Formula  Space group  System  Method  Remark  Result  measured
cubic BaF2  -  -  rVV10  -  elastic constant C33 93.1 GPa; elastic constant C44 25.1 GPa; elastic constant C66 25.1 GPa  C44 26 GPa (300 K)
CsYZnSe3  Cmcm, orthorhombic  -  GGA-PBE  -  unit-cell parameter a 4.182 angstrom; b 16.276 angstrom; c 11.016 angstrom  a = 4.141, b = 15.815, c = 10.928 Å (153 K, diffraction, on the paper's own axes)
NbCo3  P6_3mc, hexagonal  -  r2SCAN+D3  -  unit-cell parameter a 4.693 angstrom; c 15.532 angstrom  -
corundum-type Mg4Nb2O9  -  -  r2SCAN0  -  theoretical minimum vertical gap between the valence and conduction bands 6.50 eV  -
Magnéli phase V5O9  -  geometry: r2SCAN+U  r2SCAN with its own U and V  -  spin moment at the V site 1.54 μB  -
orthorhombic PdS2  Pbca, orthorhombic  -  LAK  -  V/N 21.3 A^3/atom  volume 18.99 Å³/atom (diffraction)
alpha-ThC2  C2/c  -  HSE06+D3  -  V/N 15.0 A^3/atom  volume 14.69 Å³/atom (diffraction)
hexagonal Pd2Ge  P-62m  -  PET-OMat (a learned potential that was trained on PBE), at its own relaxed structure and not DFT's  -  V/N 15.4 A^3/atom  -
LaSbS2Br2  P21/c  -  vdW-DF2  -  unit-cell parameter a 8.997 angstrom; b 9.590 angstrom; c 18.171 angstrom; interaxial angle β 104.08 deg  -
KPb2Cl5  P21/c  -  HSE06  it relaxed far from the starting structure  NAC-corrected ω_max at Γ 227 cm⁻¹  -
SmCrO3  Pnma, orthorhombic  -  MS2  4f moments left out  spin moment at the Cr site 2.29 μB  -
spinel ZnFe2O4  Fd-3m  -  RPBE  the highest of several  LO phonon frequency at Γ 484 cm⁻¹  -